With DFT (LDA), we obtain for vacancy-ordered double perovskite SnCs₂Cl₆ a volume per atom of 28.0 Å^3/atom. In experiments on it, the volume is 30.97 Å³/atom (diffraction).
Calculations on AlB2-type WB₂ with MACE-MPA-0 (machine-learned potential) yield a volume per atom of 8.8 Å^3/atom. When WB2 (P6/mmm) is measured, the volume is 8.03 Å³/atom (diffraction).
Calculations on SnGaInMgN₄ (space group Pm, no. 6) with PET-OMat-S (machine-learned potential) yield a volume per atom of 14.1 Å^3/atom.
Calculations on the strontium titanium niobium oxide Sr₂TiNbO₆ (space group P4/mmm, no. 123) (-1% biaxial strain in the (001) plane) with DFT-PBE yield a volume per atom of 12.7 Å^3/atom.
With DFT-PBEsol, we obtain for TiMo₆ intermetallic (space group Fmmm, no. 69) (-2.4% biaxial strain in the (010) plane) a volume per atom of 15.0 Å^3/atom.
With DFT-r2SCAN, we obtain for the molybdenum tantalum silicide MoTaSi₂ (space group R-3m, no. 166) a volume per atom of 16.2 Å^3/atom.
With PET-OMat-S (machine-learned potential), we obtain for Al₃Ni₂ intermetallic (space group R-3m, no. 166) (-1% uniaxial strain along [0001]) a volume per atom of 13.6 Å^3/atom.
With PET-OMat-S (machine-learned potential), we obtain for fcc Au (-1.6% uniaxial strain along [001]) a volume per atom of 17.9 Å^3/atom. As measured, unstrained Au (Fm-3m) has a volume of 16.96 Å³/atom (diffraction).
With DFT-PBEsol, we obtain for TaNbW2Mo2 (space group Amm2) (+1% uniaxial strain along [010]) a volume per atom of 16.2 Å^3/atom.
Calculations on the barium lead tin oxide BaPbSn₂O₆ (space group Pm, no. 6) with MACE-MPA-0 (machine-learned potential) yield a volume per atom of 14.5 Å^3/atom.
Calculations on CoAuGe2 (space group Pmn21) (-3% uniaxial strain along [100]) with DFT-PBE yield a volume per atom of 16.0 Å^3/atom.
Calculations on LaScSn intermetallic (space group I4/mmm, no. 139) with DFT-PBE yield a volume per atom of 30.0 Å^3/atom.